Calculated properties

[SevenNet-0 (machine-learned potential)] USn3 (P4/mmm), ε_biax = +3% in the (110) plane: volume = 25.5 Å³ per atom [experimental value: unstrained USn3 (Pm-3m): volume 24.49 Å³/atom (diffraction)]
[DFT-HSE06] LiCdInSe3 (Cm), ε_biax = +1% in the (010) plane: longest distance from Cd to its first shell of neighbours = 2.718 Å, strain normal to the (010) plane = -0.677 %
[DFT (LDA)] FeSi (P6/mmm): computed band gap = 0.00 eV [experimental value: FeSi (cubic B20, P213): band gap 0.07 eV (single crystal, 10 K, infrared reflectivity with Kramers-Kronig analysis)]
[DFT-PBEsol] Hf2FeSi (Cmcm): volume = 15.9 Å³ per atom
[GLLB-SC] SiO2 (P6222), -1.6% uniaxial strain along [0001]: mean electron effective mass = 0.57 electron masses [experimental value: SiO2 (amorphous): electron mass 0.5 m_e (film, tunnelling effective mass, thermally grown thin oxide, Fowler-Nordheim tunnelling)]
[PBEsol+SOC] CoPt5 (P4/mmm): net magnetic moment = 0.45 μB per atom
[r2SCAN+D3(BJ)] C10H4Cl4N2O2 (C2/c): lattice constant a = 17.66 Å, lattice constant c = 17.44 Å, density = 1.843 g/cm³, mean distance to the nearest neighbour = 1.349 Å, β of the conventional cell = 116.4 °, shortest distance from C to its first shell of neighbours = 1.085 Å
[DFT-r2SCAN] PtPd6Au (P4/mmm): lattice constant a = 3.945 Å, lattice constant c = 7.872 Å, density = 13.97 g/cm³, mean distance to the nearest neighbour = 2.770 Å
[N12] Pb4SnS3Se2 (I4/mmm): elastic constant C33 = 121.2 GPa, elastic constant C44 = 18.37 GPa, Poisson's ratio (Hill average) = 0.260, longitudinal speed of sound in a polycrystal = 3.500 km/s, transverse speed of sound in a polycrystal = 1.992 km/s, elastic Debye temperature = 219.9 K
[DFT-PBEsol] Rb2TeAt6 (I4/m): volume = 44.4 Å³ per atom
[DFT-r2SCAN] NbV4Rh5 (P4/mmm): volume = 13.9 Å³ per atom
[vdW-DF2] Mg2GaSbN4 (Pmc21): hole mass (harmonic mean over directions) = 1.465 m_e